First-principles data

At the DFT (LDA) level, AlAg2SrSb [I4mm, tetragonal] shows a length of lattice vector a of 4.441 Å and a unit-cell parameter c of 11.30 Å.

At the DFT-PBEsol level, a Ni dopant on a Li site (Ni(Li)) (next to 1 Co, 3 Cu and 4 Li) in In2CuCoLi4 [R3m, rhombohedral] (1-in-16 replacement) shows a length of lattice vector a of 4.324 Å, a unit-cell parameter c of 21.36 Å, a doped-site bond distance d_avg, averaged over the 8 nearest neighbours of 2.578 Å and a relative change in mean atomic volume of -1.634 %.

According to DFT-PBEsol, GeSi2N4 [Cc, monoclinic] has a length of lattice vector a of 6.560 Å, a cell parameter along the b axis of 9.365 Å and a unit-cell parameter c of 5.705 Å.

At the DFT-PBEsol level, In2S3 [R-3c] shows a length of lattice vector a of 6.566 Å and a unit-cell parameter c of 17.60 Å. Measurements on In2S3 (R-3c) find a = 6.561, c = 17.57 Å (diffraction).

According to PBE+D3(BJ), PtHfS2Te2 [Pm, monoclinic] has a length of lattice vector a of 6.020 Å, a cell parameter along the b axis of 3.764 Å, a unit-cell parameter c of 6.117 Å, a theoretical density of 8.312 g/cc, an average distance from each atom to its closest neighbor of 2.530 Å and an interaxial angle β in the conventional cell of 92.85 °.

At the PBE+D3(BJ) level, InAgI4 [P2/m, monoclinic] shows a length of lattice vector a of 6.712 Å, a cell parameter along the b axis of 4.237 Å, a unit-cell parameter c of 7.315 Å, a theoretical density of 5.829 g/cc, an average distance from each atom to its closest neighbor of 2.943 Å and an interaxial angle β in the conventional cell of 90.25 °.

According to DFT-PBEsol, a 2D slab of NiGa2S4 (nickel gallium sulfide) has a length of lattice vector a of 3.577 Å and a vertical height h between the lowest and highest atoms of 8.826 Å.

According to DFT-PBEsol, CdSnAs2 [R-3m] has a length of lattice vector a of 3.989 Å and a unit-cell parameter c of 19.45 Å.

According to DFT (r2SCAN), an Al dopant on a Sn site (Al(Sn)) (next to 4 Sn) in Sn3Si7 [I-4m2, tetragonal] (dopant: Al, 16.7%) has a length of lattice vector a of 3.988 Å, a unit-cell parameter c of 29.56 Å, a doped-site bond distance d_avg, averaged over the 4 nearest neighbours of 2.632 Å and a relative change in mean atomic volume of -1.988 %.

According to DFT (r2SCAN), F substituting for O (site 2 of 3) in Pb2ZrTiO6 [I4mm] (8.33% F) has a length of lattice vector a of 5.737 Å, a unit-cell parameter c of 8.405 Å, a doped-site bond distance d_avg, averaged over the 2 nearest neighbours of 2.221 Å and a relative change in mean atomic volume of 1.978 %.

At the DFT (LDA) level, a Ti dopant on a Zr site (Ti(Zr)) in monoclinic zirconium oxide (1-in-8 replacement) shows a length of lattice vector a of 5.049 Å, a cell parameter along the b axis of 5.141 Å, a unit-cell parameter c of 5.222 Å, a doped-site bond distance d_avg, averaged over the 7 nearest neighbours of 2.064 Å and a relative change in mean atomic volume of -1.962 %.

According to DFT-PBEsol, Hf substituting for La in La2Zr2O7 [Fd-3m] (1 in 8) has a length of lattice vector a of 10.69 Å, a doped-site bond distance d_avg, averaged over the 8 nearest neighbours of 2.483 Å and a relative change in mean atomic volume of -1.284 %.

At the PBE+D3(BJ) level, a Sb dopant on a Se site (Sb(Se)) (site 2 of 3) in W2Se3Te [P3m1, trigonal] (dopant: Sb, 8.33%) shows a length of lattice vector a of 3.333 Å, a unit-cell parameter c of 13.07 Å, a doped-site bond distance d_avg, averaged over the 3 nearest neighbours of 2.743 Å and a relative change in mean atomic volume of 0.672 %.

According to DFT (r2SCAN), a W dopant on a Nb site (W(Nb)) in MoNbN2 [P-6m2, hexagonal] (1-in-8 replacement) has a length of lattice vector a of 2.908 Å, a unit-cell parameter c of 11.39 Å, a doped-site bond distance d_avg, averaged over the 6 nearest neighbours of 2.178 Å and a relative change in mean atomic volume of -0.444 %.

According to DFT-PBE, a S dopant on a F site (S(F)) in PbCa3F8 [Pm-3m, cubic] (1-in-16 replacement) has a length of lattice vector a of 5.742 Å, a doped-site bond distance d_avg, averaged over the 10 nearest neighbours of 2.854 Å and a relative change in mean atomic volume of 5.315 %.

At the DFT-PBEsol level, a (100) film of Sn (about 9 Å thick) shows a length of lattice vector a of 3.161 Å, a cell parameter along the b axis of 5.811 Å, an average distance from each atom to its closest neighbor of 3.001 Å and a vertical height h between the lowest and highest atoms of 5.565 Å.

According to DFT-PBEsol, NiPtCo2 [Pmmm, orthorhombic] has a length of lattice vector a of 2.580 Å, a cell parameter along the b axis of 3.585 Å and a unit-cell parameter c of 5.082 Å.

At the DFT-PBE level, a Ti dopant on an Al site (Ti(Al)) (site 2 of 2) in Ga3Al2As5 [Cm, monoclinic] (1-in-6 replacement) shows a length of lattice vector a of 7.069 Å, a cell parameter along the b axis of 4.083 Å, a unit-cell parameter c of 16.80 Å, a doped-site bond distance d_avg, averaged over the 4 nearest neighbours of 2.520 Å and a relative change in mean atomic volume of 0.916 %.

According to DFT-PBE, TaAs [I41md] has a length of lattice vector a of 3.464 Å, a unit-cell parameter c of 11.72 Å, a theoretical density of 12.08 g/cc, an average distance from each atom to its closest neighbor of 2.621 Å and an avg. distance from As to its 6 NNs of 2.629 Å. Measurements on it find a = 3.431, c = 11.625 Å.

According to DFT-PBEsol, LiAlH4 (LAH) [P-43m, cubic] has a length of lattice vector a of 4.027 Å.

According to DFT (r2SCAN), Mg5ZnO6 [Amm2] has a length of lattice vector a of 4.211 Å, a cell parameter along the b axis of 3.484 Å and a unit-cell parameter c of 18.07 Å.

According to DFT (r2SCAN), Ga2InSc3N6 [Cm, monoclinic] has a length of lattice vector a of 16.17 Å, a cell parameter along the b axis of 3.149 Å and a unit-cell parameter c of 5.466 Å.

At the DFT (r2SCAN) level, an In dopant on a Mg site (In(Mg)) (next to 10 Mg and 2 Sb) in CuMg6Sb [Amm2, orthorhombic] (dopant: In, 8.33%) shows a length of lattice vector a of 4.956 Å, a cell parameter along the b axis of 6.225 Å, a unit-cell parameter c of 11.03 Å, a doped-site bond distance d_avg, averaged over the 12 nearest neighbours of 3.118 Å and a relative change in mean atomic volume of -0.018 %.

At the DFT-PBEsol level, AgTi3 [P63/mmc, hexagonal] shows a length of lattice vector a of 5.640 Å, a unit-cell parameter c of 4.802 Å, a theoretical density of 6.313 g/cc, an average distance from each atom to its closest neighbor of 2.808 Å and a closest atom–atom distance of 2.804 Å.

According to DFT-PBEsol, a Br dopant on a Te site (Br(Te)) in rhombohedral germanium monotelluride (+1.6% biaxial strain in the (0001) plane, 1/16 doping) has a length of lattice vector a of 4.230 Å, a unit-cell parameter c of 10.18 Å, a doped-site bond distance d_avg, averaged over the 6 nearest neighbours of 3.056 Å and a relative change in mean atomic volume of -1.556 %.

At the DFT-PBEsol level, Ta2AsP [P-6m2, hexagonal] shows a length of lattice vector a of 3.324 Å and a unit-cell parameter c of 6.780 Å.

At the DFT-PBE level, Ge2Sn [P3m1, trigonal] shows a length of lattice vector a of 4.291 Å and a unit-cell parameter c of 10.51 Å.

At the DFT-PBE level, a F dopant on an O site (F(O)) in NaCuO2 (sodium cuprate(III)) [C2/m, monoclinic] (dopant: F, 16.7%) (remark: doubtful) shows a length of lattice vector a of 6.550 Å.

At the DFT-PBE level, Ti2CaSrO6 [I-42m, tetragonal] shows a length of lattice vector a of 5.474 Å and a unit-cell parameter c of 7.882 Å.

According to DFT-PBE, zinc-blende SiGe [F-43m, cubic] has a length of lattice vector a of 5.597 Å, a theoretical density of 3.815 g/cc, an average distance from each atom to its closest neighbor of 2.424 Å and an avg. distance from Ge to its 4 NNs of 2.424 Å.

At the DFT-PBEsol level, a Ta dopant on a Zr site (Ta(Zr)) in C15 Zn2Zr [Fd-3m, cubic] (1-in-8 replacement) shows a length of lattice vector a of 7.253 Å, a doped-site bond distance d_avg, averaged over the 16 nearest neighbours of 3.011 Å and a relative change in mean atomic volume of -1.354 %.

At the DFT-PBEsol level, NiPtCoFe [Pmm2, orthorhombic] shows a length of lattice vector a of 2.611 Å, a cell parameter along the b axis of 3.506 Å, a unit-cell parameter c of 5.216 Å, a theoretical density of 12.82 g/cc, an average distance from each atom to its closest neighbor of 2.499 Å and a closest atom–atom distance of 2.461 Å.